DFT results

According to DFT-PBEsol, NiCo₈Mn (space group No. 156) (remark: doubtful) has a density of 9.479 g/cm³, a mean distance to the nearest neighbour of 2.418 Å, a lattice constant a of 2.450 Å, a lattice constant c of 19.72 Å and a mean distance from the Mn site to its 12 nearest neighbours of 2.421 Å. According to rev-vdW-DF2, GeSc₄Te₇ (space group No. 164) has a volume of 29.3 Å³/atom. According to MACE-MPA-0 (machine-learned potential), BaCaRu2O6 (space group P4/mmm) has a shear modulus (Hill average) of 48.85 GPa, a Young's modulus (Hill average) of 133.6 GPa, an elastic constant C11 of 213.7 GPa, an elastic constant C12 of 150.5 GPa, an elastic constant C13 of 132.7 GPa and an elastic constant C33 of 251.4 GPa. According to DFT-PBE, a nanosheet of FeCr₂InO₄Br₄ (constrained to the InCr₂FeO₄Cl₄ lattice) has a density of states within about 0.2 eV of the Fermi level of 0.372 states/eV per atom, a spin polarisation near the Fermi level of -15.27 % and a largest spin moment on one atom of 3.630 μB. At the GFN1-xTB (tight binding) level, Mo₄S₅Se₃ (space group No. 8) (-3.6% equibiaxial strain in (100)) (remark: doubtful: it relaxed to a cell whose proportions differ from the given one's by over 8%) shows a computed smallest direct gap of 1.377 eV. At the DFT-PBEsol level, HfTa3O8 (space group P4/mmm) (remark: doubtful: it includes the strain energy of another functional's geometry) shows a formation energy of -2.71 eV/atom. At the DFT-HSE06 level, Mo₂S₃Te (space group No. 156) shows a computed band gap of 0.60 eV. At the GW (G0W0@PBE) level, B1 rubidium iodide shows a computed band gap of 5.93 eV. In the lab, it shows a band gap of 6.1 eV (rocksalt). According to DFT-PBE, tetragonal hafnium oxide has an energy relative to the P21/c structure of 51.22 meV/atom. At the PBE+U level, Ga₂MnAs₃O₁₂ (space group No. 5) shows a volume of 15.1 Å³/atom. At the r²SCAN+D3(BJ) level, bromine trifluoride (space group No. 36) shows a hole mass (harmonic mean over directions) of 1.888 m_e. At the DFT-PBE level, O3-lithium nickel oxide shows a volume of 8.6 Å³/atom. At the PW91 level, Co₃Fe (space group No. 123) (+2% biaxial strain in (100), no Poisson relaxation) shows a density of states within about 0.2 eV of the Fermi level of 1.085 states/eV per atom, a mean Fermi velocity of 3.014 10⁵ m/s, a spin polarisation near the Fermi level of -69.46 % and a largest spin moment on one atom of 2.676 μB. At the SevenNet-l3i5 (machine-learned potential) level, CuLi₂NaO₂ (space group No. 107) (+3% equibiaxial strain in (001)) shows a volume of 12.6 Å³/atom. At the DFT-PBE level, KTaO3 (space group Pm-3m) (+1.6% biaxial strain in the (111) plane) (remark: doubtful: the result may have an error that comes from the set-up or the analysis) shows an electron effective mass of 0.42 m_e. Experiment gives KTaO3 (Pm-3m) an electron mass of 0.5 m_e (density-of-states, degenerate n-type, Schottky barrier tunnelling). According to PBE+U, VTeO3F (space group P21/m) has a formation energy of -2.12 eV/atom.